Calculated properties

Experiment gives GaN (P63mc) a volume of 11.52 Å³/atom (diffraction). According to GFN1-xTB (tight binding), gallium mononitride (P-6m2) has a volume of 11.7 Å³ per atom. According to EAM (force field), TiTa (Cmmm) (-2.4% uniaxial strain along [100]) has a volume of 17.8 Å³ per atom. At the DFT (PBEsol) level, PtNiGeSi (Pmn21) (-0.8% uniaxial strain along [001]) shows a volume of 14.0 Å³ per atom. Experimentally, GaTe (C2/m) has a volume of 29.94 Å³/atom (diffraction). According to rev-vdW-DF2, hexagonal gallium monotelluride (P63/mmc) has a volume of 30.8 Å³ per atom. At the MACE-MPA-0 (machine-learned potential) level, MgCd2Zn2O5 (C2/m) (-2.25% uniaxial strain along [100]) shows a volume of 11.4 Å³ per atom. At the DFT-LDA level, Cd4MnS5 (R3m) shows a volume of 23.2 Å³ per atom. At the EAM (force field) level, B2 cobalt monoaluminide (Pm-3m) (at 15 GPa) shows a volume of 12.0 Å³ per atom. According to vdW-DF2, SnSi4CGe4 (R3m) (at 3 GPa) has a volume of 22.0 Å³ per atom. Experimentally, unstrained Ta2O5 (Pmmm) has a volume of 12.73 Å³/atom (diffraction). According to DFT-LDA, ditantalum pentoxide (Pmm2) (+0.8% biaxial strain in the (001) plane) has a volume of 12.3 Å³ per atom. According to MACE-MPA-0 (machine-learned potential), thortveitite-type dicalcium diarsenate has a volume of 15.0 Å³ per atom. According to DFT-LDA, Ge2SbScTe5 (P3m1) has a volume of 27.2 Å³ per atom. Experimentally, MgSiO3 (Pbca) has a volume of 10.41 Å³/atom (diffraction). According to DFT (PBE), high-temperature clinoenstatite (magnesium metasilicate) has a volume of 10.6 Å³ per atom. According to Stillinger-Weber (force field), Zn2SSe (Cm) (-1% biaxial strain in the (100) plane) has a volume of 21.2 Å³ per atom. At the rigid-ion Morse (force field) level, Mg5ZnO6 (C2/m) (-1.5% biaxial strain in the (010) plane) shows a volume of 9.3 Å³ per atom. According to rev-vdW-DF2, BiSbTe3 (R3m) has a volume of 33.7 Å³ per atom. According to MACE-MPA-0 (machine-learned potential), GaSc3O6 (R-3) (at 12 GPa) has a volume of 11.1 Å³ per atom. At the DFT (PBEsol) level, Cd2Ta3 (P4/mbm) shows a volume of 18.5 Å³ per atom. Experiment gives K3ZnH5 (I4/mcm) a volume of 17.83 Å³/atom (diffraction). According to DFT (PBEsol), K3ZnH5 (I4/mcm) has a volume of 16.5 Å³ per atom. According to PET-OMAD-S (machine-learned potential), InZn4As3 (P4/mmm) has a volume of 19.9 Å³ per atom. According to PBEsol+D3(BJ), B2PAs (P-4m2) has a volume of 12.3 Å³ per atom. At the DFT (PBEsol) level, MgZnW2O8 (P2) (-0.5% uniaxial strain along [001]) shows a volume of 10.9 Å³ per atom. According to DFT (PBEsol), Al2SbBi (Pm) has a volume of 30.6 Å³ per atom. According to SevenNet-0 (machine-learned potential), Pb2HfNbO6 (P4/mmm) (-3% uniaxial strain along [100]) has a volume of 13.9 Å³ per atom. In experiments on EuAgAs (P63/mmc), the volume is 23.86 Å³/atom (diffraction). At the PET-OMat-S (machine-learned potential) level, EuAgAs (P63/mmc) shows a volume of 24.1 Å³ per atom. According to MACE-MPA-0 (machine-learned potential), Sm2TiAlO6 (P4/mmm) has a volume of 11.3 Å³ per atom. According to PET-OMat-S (machine-learned potential), In5N2P3 (Cm) (-3% biaxial strain in the (11-20) plane) has a volume of 21.3 Å³ per atom. Experiment gives unstrained Zr (P63/mmc) a volume of 23.28 Å³/atom (diffraction). At the DFT (r2SCAN) level, hexagonal close-packed zirconium (-2.4% biaxial strain in the (0001) plane) shows a volume of 22.8 Å³ per atom. According to MACE-MPA-0 (machine-learned potential), 2H-SiGe (+1.2% biaxial strain in the (0001) plane) has a volume of 22.3 Å³ per atom. At the DFT (PBE) level, hafnium titanate (Cmmm) shows a volume of 11.7 Å³ per atom. According to DFT (PBEsol), Mg2InGa3O8 (R-3m) has a volume of 11.0 Å³ per atom. When Li2AgSn (F-43m) at ambient pressure is measured, the volume is 17.58 Å³/atom (diffraction). According to TPSS, Li2AgSn (F-43m) (at 5 GPa) has a volume of 15.9 Å³ per atom. At the rev-vdW-DF2 level, Ba2ZrTiO6 (P4/mmm) shows a volume of 14.1 Å³ per atom.